Crystal	Space group	System	expt.	Method	Remark	Result
NaLiTa2S4	P-3m1, No. 164	-	-	HSE06	-	calculated widest gap in the density of states around EF 1.071 eV; calculated E_LUMO − E_HOMO 1.071 eV
Cd3Zn2S3Se2	Imm2, No. 44	neutral Cd monovacancy (next to 2 S and 2 Se), 30-atom cell	-	DD-r²SCANH	-	calculated widest gap in the density of states around EF 2.272 eV; calculated E_LUMO − E_HOMO 2.272 eV
Ag2HgSiS4	Pmn21, No. 31	Hg-site Au, 1 in 4	-	HSE06	-	calculated widest gap in the density of states around EF 1.725 eV; calculated E_LUMO − E_HOMO 0.000 eV
wurtzite-stannite Cu2ZnGeS4	-	Ge-site In, 1 in 4	undoped Cu2ZnGeS4 (wurtz-stannite, Pmn21): band gap 2.25 eV (direct)	HSE06	-	calculated widest gap in the density of states around EF 1.727 eV; calculated E_LUMO − E_HOMO 0.000 eV
Ca2SnO4	Pbam, No. 55	Sn-site Se, 1 in 4	undoped Ca2SnO4 (Pbam): band gap 5.05 eV	r²SCAN+rVV10	-	calculated widest gap in the density of states around EF 2.859 eV; calculated E_LUMO − E_HOMO 2.859 eV
Zn2AlNO2	Cmc21, No. 36	Al-site Ga, 1 in 6	-	HSE06	-	calculated widest gap in the density of states around EF 3.200 eV; calculated E_LUMO − E_HOMO 3.200 eV
BaCu3InS4	Ama2, No. 40	-	band gap 2.02 eV (UV-vis diffuse reflectance)	AM05	-	calculated widest gap in the density of states around EF 1.053 eV; calculated E_LUMO − E_HOMO 1.053 eV
Mg2NiBr6	C2/m	Cl substituting for Br (next to 2 Mg and 1 Ni), 1 in 18	-	LDA	-	calculated widest gap in the density of states around EF 2.067 eV; calculated E_LUMO − E_HOMO 0.750 eV
CdZn3SeTe3	R3m, No. 160	Te-site I (site 3 of 3), 1 in 12	-	HSE06	-	calculated widest gap in the density of states around EF 1.753 eV; calculated E_LUMO − E_HOMO 0.000 eV
LiBaOH	P4/nmm	-	-	DSH	-	calculated widest gap in the density of states around EF 4.295 eV; calculated E_LUMO − E_HOMO 4.295 eV
Rb2ScAgF6	I4/mmm, No. 139	F-site Br, 1 in 18	-	HSE12s	-	calculated widest gap in the density of states around EF 4.802 eV; calculated E_LUMO − E_HOMO 4.802 eV
Y2MnNiO6	C2/m, No. 12	neutral H interstitial defect, 40-atom cell	undoped Y2MnNiO6 (monoclinic B-site ordered double perovskite, P21/c): band gap 1.68 eV (ceramic, UV-visible absorption)	HSE06	-	calculated widest gap in the density of states around EF 2.483 eV; calculated E_LUMO − E_HOMO 2.483 eV; total spin magnetic moment of the cell 21 μ_B; maximum spin magnetic moment on a single atom 2.836 μ_B
SrVSi2O7	P21/m, No. 11	-	-	MS0	-	calculated widest gap in the density of states around EF 2.525 eV; calculated E_LUMO − E_HOMO 2.525 eV
Al2Ti2GeO9	C2/m	neutral Li interstitial, 56-atom cell	-	HSE06	-	calculated widest gap in the density of states around EF 2.582 eV; calculated E_LUMO − E_HOMO 1.551 eV; total spin magnetic moment of the cell 1 μ_B; maximum spin magnetic moment on a single atom 0.366 μ_B
Rb2SnTe5	Fmmm, No. 69	Te-site As (6-fold site), 1 in 20	-	r²SCAN+D3(BJ)-ATM	-	calculated widest gap in the density of states around EF 0.363 eV; calculated E_LUMO − E_HOMO 0.363 eV
cubic double perovskite Sr2AlTaO6	-	Ta-site Rh, 1 in 4	-	HSE06	doubtful: the run may have ended in a false, metastable or unconverged electronic or spin state	calculated widest gap in the density of states around EF 2.248 eV; calculated E_LUMO − E_HOMO 1.450 eV
Zn2SiO4-II	-	-	Zn2SiO4 (willemite, R-3): band gap 5.4 eV	HSE06	-	calculated widest gap in the density of states around EF 4.726 eV; calculated E_LUMO − E_HOMO 4.726 eV
K2MgC2O6	R-3m, No. 166	C-site Al, 1 in 8	-	HSE06	-	calculated widest gap in the density of states around EF 5.168 eV; calculated E_LUMO − E_HOMO 0.605 eV; maximum spin magnetic moment on a single atom 0.262 μ_B
In3Ga2AlAs6	Pmm2, No. 25	Ga-site Ge, 1 in 4	-	HSE06	-	calculated widest gap in the density of states around EF 0.383 eV; calculated E_LUMO − E_HOMO 0.000 eV
GaAl4NAs4	Cm, No. 8	Al-site Be (site 1 of 4), 3.57% Be	-	r2SCAN	-	calculated widest gap in the density of states around EF 0.852 eV; calculated E_LUMO − E_HOMO 0.000 eV
α-Ga4GeO8	C2/m	S substituting for O (next to 2 Ga and 1 Ge), 12.5% S	-	DD-RSH-CAM	-	calculated widest gap in the density of states around EF 2.104 eV; calculated E_LUMO − E_HOMO 2.104 eV
Ba3Mg2Cu2Sb4	P-3m1, No. 164	neutral Ba monovacancy (9-fold site), 44-atom cell	-	r2SCAN	doubtful: the moment doesn't fit the electron count, so bands are partly filled on this k-mesh	calculated widest gap in the density of states around EF 0.355 eV; calculated E_LUMO − E_HOMO 0.000 eV
CsPbBr3	R-3c, No. 167	-	-	DSH	-	calculated widest gap in the density of states around EF 3.198 eV; calculated E_LUMO − E_HOMO 3.198 eV
clinopyroxene CaMnSi2O6	-	Si-site Ga, 1 in 8	-	r²SCAN+rVV10	not the ground state	calculated widest gap in the density of states around EF 2.191 eV; calculated E_LUMO − E_HOMO 0.086 eV